{"formula": "orthorhombic ZrCl4", "sg": "Cmmm", "xc": "r2SCAN+rVV10", "volume [Å³ per atom]": 26.5, "experiment": "ZrCl4 (P2/c): volume = 27.82 Å³/atom (diffraction)"}
{"formula": "SbB3O6", "sg": "C2", "xc": "HSE06", "volume [Å³ per atom]": 11.4}
{"formula": "orthorhombic Ni5Al3", "sg": "Cmmm", "xc": "r²SCAN", "volume [Å³ per atom]": 11.3}
{"formula": "Ni2ZrSi", "sg": "P63/mmc", "xc": "r²SCAN", "volume [Å³ per atom]": 13.7}
{"formula": "rock-salt LiH", "xc": "vdW-DF-cx", "volume [Å³ per atom]": 8.3, "experiment": "volume = 8.16 Å³/atom (diffraction)"}
{"formula": "trigonal Hg3TaF6", "sg": "P-31m", "xc": "rev-vdW-DF2", "volume [Å³ per atom]": 17.4}
{"formula": "trigonal CuThCl", "sg": "P-3m1", "xc": "optB86b-vdW", "volume [Å³ per atom]": 24.7}
{"formula": "UO2Br2", "sg": "I4/mmm", "xc": "r2SCAN+D4", "volume [Å³ per atom]": 26.7}